According to DFT-HSE06, Cu₈GaGe₂ in Immm has an E_form of -0.03 eV atom⁻¹.

At the DFT-PBEsol level, Ti₂Fe₃Pt₄(0 0 1) in C2/m (slab thickness = 23.0 Å) shows a magnetic moment per atom of 0.86 μ_B/atom.

According to DFT-r2SCAN, Sb₂Ga₂O₄SeS in I4mm (remark: doubtful: the cell and its end members may not have kept one structure) has a formation energy referenced to the P4mm phases of SbGaO₂S and SbGaO₂Se of 4.776 meV/atom.

According to PBEsol+DMFT, a neutral Fe-on-Ta antisite in K3Ta2FeO9 in P-3m1 (30-atom cell) has a largest local d moment surviving at long times in the paramagnet of 3.252 μB and a largest instantaneous d-shell magnetic moment of 3.474 μB.

According to r²SCAN+SOC, a neutral Ta-on-Mo antisite (next to 1 S and 5 Se) in TaMo2S3Se3 in Cm (27-atom cell) has a density of states N(E) averaged over approximately EF ± 0.4 eV of 0.402 states/eV per atom.

According to r²SCAN+SOC, SrAg₂Te₂ in P3̄m1 (remark: doubtful: it includes the strain energy of another functional's geometry) has an E_form of -0.86 eV atom⁻¹.

At the DFT-HSE06 level, LaAu₆Si₂ in P4/mmm shows a density of states N(E) averaged over approximately EF ± 0.4 eV of 0.318 states/eV per atom.

At the DFT-PBEsol level, K₃BP₂ in C2/c shows an average volume per atom of 28.1 Å3/atom. As measured, it has a volume of 29.20 Å³/atom (diffraction).

At the DFT (LDA) level, substitutional gold on the palladium site in YPdGe₂ in C2/m (substituted fraction x = 1/8) (remark: doubtful: the cells may differ in a second way, such as a distortion that only some of them made, so their differences needn't come from the stated change) shows a density of states N(E) averaged over approximately EF ± 0.4 eV of 0.341 states/eV per atom.

According to DFT-r2SCAN, substitutional tungsten on the magnesium site (3-fold site) in hexagonal Mg₃BN₃ (substituted fraction x = 1/24) has a cell parameter a of 3.567 Å, a lattice parameter c of 15.66 Å, a mean dopant–neighbour distance over the 3 closest atoms of 2.041 Å and a change in cell volume per atom of -0.349 %.

According to DFT (LDA), a neutral As-on-Sb antisite in LaYAsSb in R3m (28-atom cell) has a density of states N(E) averaged over approximately EF ± 0.4 eV of 0.174 states/eV per atom.

According to PET-MAD-S 1.6 (machine-learned potential), Zr₄PtAg(1 0 1) in P4/mmm (slab thickness = 9.5 Å) has a specific surface energy of 1.98 J m⁻².

According to DFT-PBEsol, KScSe₂(112̄0) in R3m (slab thickness = 5.9 Å) has a specific surface energy of 0.61 J m⁻².

At the DFT-PBEsol level, substitutional aluminum on the niobium site in Nb₂O₅ in P1̄ (substituted fraction x = 1/8) (remark: doubtful: it relaxed to a cell whose proportions differ from the given one's by over 8%) shows a net spin magnetization integrated over the cell of 2 μB and a largest local magnetic moment (spin contribution) of 0.966 μB.

According to DFT-r2SCAN, substitutional bismuth on the selenium site in Hg₂Zn₂S₃Se in Cm (substituted fraction x = 1/4) has a substitutional energy of 2.60 eV.

According to DFT-PBEsol, Rb₂MnI₆(1 1 1) in Fm3̄m (slab thickness = 19.2 Å) has a largest local magnetic moment (spin contribution) of 3.187 μB.